In the lab, Na3Si17 (Fd-3m) shows a Debye temperature of 575 K (type-II clathrate, calorimetric, heat capacity). Within LAK, Na3Si17 [Fd-3m] is found to have a P-wave velocity of 8.23 km s⁻¹, a transverse speed of sound of 4.86 km s⁻¹ and a Debye temperature θD of 590 K.

In experiments on PdPb2 (I4/mcm), the Debye temperature is 152 K (calorimetric, low-temperature specific heat). Within revTPSS, PdPb2 [I4/mcm] is found to have a P-wave velocity of 3.02 km s⁻¹, a transverse speed of sound of 1.41 km s⁻¹ and a Debye temperature θD of 166 K.

In experiments on Mg2Ge (Fm-3m), the Debye temperature is 488 K (calorimetric, specific heat). Within MS2, cubic Mg2Ge is found to have a P-wave velocity of 6.14 km s⁻¹, a transverse speed of sound of 3.87 km s⁻¹ and a Debye temperature θD of 457 K.

In the lab, Ca3Al2Si3O12 (Ia-3d) shows a longitudinal speed of sound of 9.31 km/s (grossular, 298 K, Voigt-Reuss-Hill average), a transverse speed of sound of 5.43 km/s (grossular, 298 K, Voigt-Reuss-Hill average) and a Debye temperature of 819 K (298 K, from elastic constants). Within BLYP, grossular garnet Ca3Al2Si3O12 is found to have a P-wave velocity of 8.93 km s⁻¹, a transverse speed of sound of 5.26 km s⁻¹ and a Debye temperature θD of 782 K.

Measurements on BiCuOSe (P4/nmm) find a longitudinal speed of sound of 3.29 km/s (polycrystal, 295 K, ultrasonic pulse-echo), a transverse speed of sound of 1900 m/s (298 K) and a Debye temperature of 243 K (from elastic constants). BiCuOSe [P4/nmm] was studied in r²SCAN+D4, where its P-wave velocity equals 3.93 km s⁻¹, its transverse speed of sound equals 2.01 km s⁻¹ and its Debye temperature θD equals 258 K.

Within r²SCAN+D3, LiCa3OsO6 [R-3c] is found to have a P-wave velocity of 6.21 km s⁻¹, a transverse speed of sound of 3.51 km s⁻¹ and a Debye temperature θD of 508 K.

Measurements on TlBr (Pm-3m) find a longitudinal speed of sound of 2.13 km/s (298 K), a transverse speed of sound of 1.096 km/s (CsCl type, single crystal, 298 K, Hill average of single-crystal constants, ultrasonic pulse) and a Debye temperature of 115 K. B2 TlBr was studied in OFR2, where its P-wave velocity equals 2.33 km s⁻¹, its transverse speed of sound equals 1.20 km s⁻¹ and its Debye temperature θD equals 128 K.

Measurements on Pd (Fm-3m) find a longitudinal speed of sound of 4.372 km/s (polycrystal, 293 K), a transverse speed of sound of 2.005 km/s (cubic, 0 K) and a Debye temperature of 274 K (compiled low-temperature limit). Within rVV10, fcc Pd is found to have a P-wave velocity of 4.40 km s⁻¹, a transverse speed of sound of 1.98 km s⁻¹ and a Debye temperature θD of 260 K.

Experiment gives EuTe (Fm-3m) a Debye temperature of 189 K (single crystal, from elastic constants, from ultrasonic elastic constants at 77.6 K). Within AM05, rocksalt EuTe is found to have a P-wave velocity of 3.17 km s⁻¹, a transverse speed of sound of 1.91 km s⁻¹ and a Debye temperature θD of 189 K.

As measured, Y2O3 (Ia-3) has a longitudinal speed of sound of 6.66 km/s (cubic, polycrystal, 298 K, resonance), a transverse speed of sound of 3.712 km/s (polycrystal, 99.7% dense, ultrasonic) and a Debye temperature of 460 K (bixbyite). Within r²SCAN+rVV10, cubic Y2O3 is found to have a P-wave velocity of 6.89 km s⁻¹, a transverse speed of sound of 3.61 km s⁻¹ and a Debye temperature θD of 489 K.

As measured, Mo (Im-3m) has a longitudinal speed of sound of 6.44 km/s (polycrystal), a transverse speed of sound of 3350 m/s (298 K) and a Debye temperature of 380 K (bcc, 298 K). Within r²SCAN+D4, bcc Mo is found to have a P-wave velocity of 6.63 km s⁻¹, a transverse speed of sound of 3.55 km s⁻¹ and a Debye temperature θD of 471 K.

Experiment gives Sb (R-3m) a longitudinal speed of sound of 3140 m/s (α-As type), a transverse speed of sound of 1800 m/s (295 K) and a Debye temperature of 211 K (rhombohedral). Within PBEsol, rhombohedral Sb [R-3m] is found to have a P-wave velocity of 3.58 km s⁻¹, a transverse speed of sound of 2.14 km s⁻¹ and a Debye temperature θD of 217 K.

When NbO2 (I41/a) is measured, the longitudinal speed of sound is 7.877 km/s (tetragonal, 298 K, Hill average from single-crystal constants, ultrasonic pulse), the transverse speed of sound is 4.041 km/s (tetragonal, 296 K, Hill average from single-crystal constants, ultrasonic pulse) and the Debye temperature is 594.8 K (tetragonal, 296 K, from elastic constants, Hill average of measured single-crystal constants). Within r²SCAN+rVV10, distorted-rutile NbO2 [I41/a] is found to have a P-wave velocity of 7.84 km s⁻¹, a transverse speed of sound of 3.91 km s⁻¹ and a Debye temperature θD of 572 K.

In the lab, Ba4Ag3Ge20 (Pm-3n) shows a Debye temperature of 231 K (type-I clathrate, diffraction, powder XRD ADPs). Ba4Ag3Ge20 [Pm-3n] was studied in rev-vdW-DF2, where its P-wave velocity equals 3.80 km s⁻¹, its transverse speed of sound equals 1.93 km s⁻¹ and its Debye temperature θD equals 222 K.

As measured, LiH (Fm-3m) has a longitudinal speed of sound of 10.05 km/s (polycrystal, 298 K, 7Li isotope, ultrasound), a transverse speed of sound of 6.83 km/s (polycrystal, 298 K, 7Li isotope, Voigt average of single-crystal constants, ultrasound) and a Debye temperature of 1190 K (calorimetric, 7Li isotope, low-temperature value). Within rev-vdW-DF2, LiH [Fm-3m] is found to have a P-wave velocity of 10.6 km s⁻¹, a transverse speed of sound of 7.23 km s⁻¹ and a Debye temperature θD of 1168 K.

As measured, CdF2 (Fm-3m) has a longitudinal speed of sound of 4.838 km/s (fluorite, 295 K, Hill average of single-crystal constants, ultrasonic pulse), a transverse speed of sound of 2.26 km/s (fluorite, 295 K, Hill average of single-crystal constants, ultrasonic pulse) and a Debye temperature of 337 K (fluorite, from elastic constants). fluorite CdF2 [Fm-3m] was studied in rVV10, where its P-wave velocity equals 4.82 km s⁻¹, its transverse speed of sound equals 2.19 km s⁻¹ and its Debye temperature θD equals 302 K.